Computed values

Calculations on FeSb in P63/mmc with PBEsol yield a net magnetic moment μ of 0.57 Bohr magnetons per atom.
Calculations on CoCuGeSi in Pmn21 with SevenNet-0 (machine-learned potential) yield an average volume per atom of 13.3 Å^3/atom.
Calculations on Zr2Fe in I4/mcm with r²SCAN+rVV10 yield a near-Fermi-level density of states (DOS, window half-width ≈ 0.4 eV) of 0.945 states/eV per atom.
Calculations on a neutral Sc-on-Sn antisite in ScSn3 in P63/mmc (in the scandium-rich limit, using a cell of 24 atoms) with MACE-MPA-0 (machine-learned potential) yield an energy of formation of -1.61 eV.
Calculations on a neutral Mg-on-Li antisite in Nowotny–Juza LiMgAs (48-atom supercell) with vdW-DF2 yield a calculated width of the largest electronic gap close to EF of 1.871 eV and a calculated energy separation between the highest filled and lowest empty states of 0.000 eV.
With PBE+D3, we obtain for the (010) surface of In2GaPAs2 in Imm2 (4.2 Å film) an electron affinity of 3.74 eV.
With PBEsol, we obtain for a thin (111)-oriented layer of NiSi2 (approximately 9 Å thick, with Cu on the outermost Si sites) a calculated band-gap energy of 0.00 eV.
Calculations on Al replacing Sn in SnGeSe4 in P-3m1 (sublattice concentration 1/4) with LDA yield a substitutional energy of -0.95 eV.
Calculations on the (11-20) surface of TaC in P63mc (3.4 Å film) with PBE yield an average distance from each atom to its closest neighbor of 2.015 Å, a geometric slab thickness excluding atomic radii of 1.951 Å and a shortest interatomic distance of 1.995 Å.
Calculations on the (11-20) surface of CuPt-ordered GaAlAs2 in R3m (6.1 Å film) with LDA (remark: doubtful: it includes the strain energy of another functional's geometry) yield an E_surf of 0.89 J/m^2.
With PBE, we obtain for MgScGaO4 in R3m an effective mass of electrons of 0.41 mₑ.
When MgZnO2 (alloy, P63mc) is measured, the band gap is 4.5 eV (film). With LDA, we obtain for MgZnO2 in R-3m a calculated width of the largest electronic gap close to EF of 2.605 eV and a calculated energy separation between the highest filled and lowest empty states of 2.605 eV.
Calculations on the beta-Ge3N4(0001) surface (7.7 Å slab) with r2SCAN yield an electron affinity of 5.11 eV.
With RPBE, we obtain for Ge substituting for Al in TlAlF4 in I4/mcm (1 in 4) a net spin magnetisation per cell of 1 μB and a largest single-site spin moment (m_max) of 0.375 μB.
Calculations on the (111) surface of Co in Fm-3m (10.0 Å film) with PBEsol yield an average distance from each atom to its closest neighbor of 2.423 Å, a geometric slab thickness excluding atomic radii of 7.960 Å and a shortest interatomic distance of 2.415 Å.
Calculations on a neutral vacant Mg site in chalcopyrite MgSiN2 (32-site supercell, all Δμ = 0 relative to the elemental phases) with PBEsol yield an energy of formation of 5.92 eV.